Calculations on orthorhombic Nb6AgPd3 [Amm2, No. 38] with r2SCAN meta-GGA yield an a-axis lattice constant of 4.683 Å, a b of 4.686 Å, a unit-cell parameter c of 15.49 Å, a density of 9.619 g/cm³ and an average nearest-neighbor distance of 2.769 Å.

With WC, we obtain for Cs5AgAs2 [R-3m] a bulk modulus of 18 GPa.

Calculations on trigonal Cs2LiMnH6 [P-3m1, No. 164] with GW (G₀W₀@r²SCAN) yield a calculated E_g of 2.43 eV.

Calculations on monoclinic C4H21NO6 [P2_1/m, No. 11] (pressure: 2 GPa) with DD-r²SCANH yield a calculated direct band gap of 9.011 eV.

Calculations on R-Nb2O5 [C2/m] (+2.4% uniaxial strain along [001]) with r2SCAN meta-GGA yield a volume per atom of 14.2 Å³ per atom. Measurements on unstrained Nb2O5 (C2/m) find a volume of 14.64 Å³/atom (diffraction).

With r²SCAN0, we obtain for tetragonal Rb2ZrClBr5 [I4mm, No. 107] a calculated E_g of 4.96 eV.

With rMS-RPBEl, we obtain for monoclinic PtAuF4 [C2/m, No. 12] a volume per atom of 19.1 Å³ per atom.

With optB88-vdW, we obtain for orthorhombic Hf3Cr2In3 [Immm, No. 71] (FM ordering) a magnetization M of 0.53 μB/atom.